Simulation summary

PBE predicts that P replacing Ge (PGe) in Ti4GeC3 (space group No. 215) (substitution level 1/4) has a computed HOMO-LUMO gap of 0.000 eV.
HSE06 gives the (100) face of K4NaCl5 (space group No. 12) (6.4 Å thin film) a computed band-gap energy of 4.14 eV.
PBEsol predicts that Y4S5O (space group No. 18) has a theoretical density of 4.079 g/cm³, an average nearest-neighbor distance of 2.477 Å, a unit cell dimension a of 6.758 Å, a unit-cell parameter b of 9.910 Å, a unit cell dimension c of 6.467 Å and an average distance from O to its 4 nearest neighbors of 2.326 Å.
PBEsol gives a (110)-cut slab of aluminum arsenide (roughly 10 Å in thickness, outermost As sites occupied by Sb) an ionisation energy of 4.77 eV.
LDA gives η-AuSn4 (space group Ccce) (remark: doubtful: it includes the strain energy of another functional's geometry) a formation enthalpy of -0.12 eV/atom. Experiment gives AuSn4 (Aea2) a formation enthalpy of -39.5 kJ/mol, or -0.08188 eV/atom (solution calorimetry).
PBEsol predicts that the (0001) face of phenacite-type germanium nitride (4.6 Å thin film) has a surface energy σ of 2.23 J m⁻².
r2SCAN+rVV10 predicts that a two-dimensional (2D) nanosheet of WMoO6 (space group No. 38) (1-layer-thick film) (remark: doubtful) has an ionisation energy of 8.99 eV.
PW91 predicts that the (001) face of silicon disulfide (space group No. 205) (8.5 Å thin film) (remark: doubtful: it includes the strain energy of another functional's geometry) has a surface energy σ of -1.18 J m⁻².
PBEsol gives substitutional Co (CoRu) in fcc ruthenium (substitution level 1/27) a DOS within ~0.4 eV of EF of 1.034 states/eV per atom.
PBE predicts that a (001)-cut slab of titanium disilicide (roughly 11 Å in thickness, outermost Ti sites occupied by Ni) has a computed band-gap energy of 0.00 eV.
SevenNet-l3i5 (machine-learned potential) predicts that the neutral Pb self-interstitial (Pb_{i}) in Pb2SSe (space group No. 166) (28-atom host supercell, chemical potentials taken from the elemental phases) has a formation energy E_f of 2.22 eV.
PBEsol predicts that the (100) surface of FeB-type TiSi (space group Pnma) (9.7 Å film) has a surface energy σ of 2.60 J m⁻².